1. orthorhombic Cr2NiIn (space group #35): DFT-r2SCAN largest atomic moment 3.00 μB, magnetisation 0.00 T, size of the spin polarisation at Fermi level 0.00 %
2. rhombohedral NiFe2S3 (space group #167): DFT-r2SCAN largest atomic moment 3.33 μB, magnetisation 0.00 T, size of the spin polarisation at Fermi level 0.00 %
3. monoclinic CaMnGeO5 (space group #15): DFT-r2SCAN largest atomic moment 2.38 μB, magnetisation 0.00 T, lead of parallel spins over the best other order -39 meV per magnetic atom
4. CrNi2Ga2 (space group Cmmm): DFT-r2SCAN largest atomic moment 2.91 μB, magnetisation 0.00 T, size of the spin polarisation at Fermi level 0.00 %
5. orthorhombic CrMn2SiC (space group #63): DFT-r2SCAN largest atomic moment 2.56 μB, magnetisation 1.54 T, size of the spin polarisation at Fermi level 1 %, lead of parallel spins over the best other order 9.6 meV per magnetic atom
6. AuGaSiF6 (space group P1): DFT-r2SCAN largest atomic moment 0.07 μB, magnetisation 0.00 T, size of the spin polarisation at Fermi level 43 %
7. Mn23Si6 (space group Fm-3m): DFT-r2SCAN largest atomic moment 3.65 μB, magnetisation 0.18 T, size of the spin polarisation at Fermi level 8 %
8. nickel orthosilicate olivine: r2SCAN+U largest atomic moment 1.72 μB, magnetisation 0.00 T, lead of parallel spins over the best other order -4.4 meV per magnetic atom [experiment: ordered moment 2.03 μB (for Ni, 2 K, neutron powder diffraction)]
9. tetragonal MoRu40Si39 (space group #87): DFT-r2SCAN (remark: the magnetic order is undecided) largest atomic moment 1.30 μB, magnetisation 0.02 T, size of the spin polarisation at Fermi level 13 %, lead of parallel spins over the best other order 0.0 meV per magnetic atom
10. tetragonal Ni4Pd3Cu (space group #99): DFT-r2SCAN (remark: the magnetic order is undecided) largest atomic moment 0.88 μB, magnetisation 0.40 T, size of the spin polarisation at Fermi level 62 %, lead of parallel spins over the best other order 0.0 meV per magnetic atom
11. monoclinic LiAg2F6 (space group #7): DFT-r2SCAN (remark: the magnetic order is undecided) largest atomic moment 0.83 μB, magnetisation 0.00 T
12. Fe4CoIr3 (space group Im-3m): DFT-r2SCAN largest atomic moment 3.31 μB, magnetisation 1.96 T, size of the spin polarisation at Fermi level 78 %, lead of parallel spins over the best other order 41 meV per magnetic atom
13. hexagonal ordered Hf0.5Zr0.5Co2Si (space group #187): DFT-r2SCAN largest atomic moment 1.09 μB, magnetisation 0.00 T, size of the spin polarisation at Fermi level 0.00 %, lead of parallel spins over the best other order -11 meV per magnetic atom
14. tetragonal V5Mn4C2 (space group #139): DFT-r2SCAN largest atomic moment 2.61 μB, magnetisation 0.37 T, size of the spin polarisation at Fermi level 37 %
15. cubic vanadium dioxide (VO2) (space group #227): DFT-HSE06 largest atomic moment 0.76 μB, magnetisation 0.17 T, lead of parallel spins over the best other order 12 meV per magnetic atom
16. monoclinic Ca3Y7Co9RuC10 (space group #3): DFT-r2SCAN largest atomic moment 1.50 μB, magnetisation 0.00 T, size of the spin polarisation at Fermi level 0.00 %, lead of parallel spins over the best other order -47 meV per magnetic atom
17. tetragonal MgTi4Mn2 (space group #139): DFT-r2SCAN largest atomic moment 3.57 μB, magnetisation 0.00 T, size of the spin polarisation at Fermi level 0.00 %, lead of parallel spins over the best other order -93 meV per magnetic atom
18. ZnFeO2 (space group Pna21): r2SCANh (remark: the magnetic order is undecided) largest atomic moment 3.24 μB, magnetisation 0.00 T
19. Ni3PdO4 (space group Cmmm): DFT-r2SCAN largest atomic moment 1.59 μB, magnetisation 0.00 T
20. orthorhombic Fe2OSe2 (space group #44): DFT-r2SCAN largest atomic moment 3.15 μB, magnetisation 0.00 T, lead of parallel spins over the best other order -552.2 meV per magnetic atom
21. Cr2NbO6 (space group P2/c): r2SCAN+U (remark: the magnetic order is undecided) largest atomic moment 2.40 μB, magnetisation 0.23 T, size of the spin polarisation at Fermi level 100 %, lead of parallel spins over the best other order -2 meV per magnetic atom
22. orthorhombic ordered YFe2Sn0.5Ge1.5 (space group #38): DFT-r2SCAN largest atomic moment 2.77 μB, magnetisation 0.69 T, size of the spin polarisation at Fermi level 34 %, lead of parallel spins over the best other order 15 meV per magnetic atom
23. orthorhombic K2NaTiF6 (space group #71): r2SCAN+U (remark: the magnetic order is undecided) largest atomic moment 0.72 μB, magnetisation 0.08 T, lead of parallel spins over the best other order 0.0 meV per magnetic atom
24. Ca2Cu3Mn3Tc8O24 (space group Pm-3): r2SCAN+U (remark: the magnetic order is undecided) largest atomic moment 4.08 μB, magnetisation 0.16 T, lead of parallel spins over the best other order -177 meV per magnetic atom
25. monoclinic Bi2MnHfS6 (space group #12): r2SCAN+rVV10 largest atomic moment 4.33 μB, magnetisation 0.00 T, lead of parallel spins over the best other order -14 meV per magnetic atom
26. tetragonal KCuMnF6 (space group #131): r2SCAN+U largest atomic moment 3.26 μB, magnetisation 0.28 T, lead of parallel spins over the best other order -90 meV per magnetic atom
27. monoclinic ReCoCu2AuGe (space group #8): DFT-r2SCAN largest atomic moment 1.65 μB
28. Mn2Co4Ga (space group Immm): DFT-r2SCAN largest atomic moment 3.12 μB, magnetisation 1.63 T, size of the spin polarisation at Fermi level 18 %, lead of parallel spins over the best other order 12 meV per magnetic atom
29. monoclinic YMnBO5 (space group #14): r2SCAN+U largest atomic moment 2.57 μB, magnetisation 0.00 T, lead of parallel spins over the best other order -10 meV per magnetic atom
30. Fe3Pd2Pt (space group Cmmm): DFT-r2SCAN largest atomic moment 3.29 μB, magnetisation 1.50 T, size of the spin polarisation at Fermi level 60 %, lead of parallel spins over the best other order 68 meV per magnetic atom
31. orthorhombic Nb3CrMn2Si3 (space group #38): DFT-r2SCAN largest atomic moment 2.97 μB, magnetisation 0.00 T, size of the spin polarisation at Fermi level 0.00 %, lead of parallel spins over the best other order -32 meV per magnetic atom
32. rhombohedral Hf8MnB18 (space group #166): DFT-r2SCAN largest atomic moment 3.56 μB, magnetisation 0.16 T, size of the spin polarisation at Fermi level 35 %, lead of parallel spins over the best other order 52 meV per magnetic atom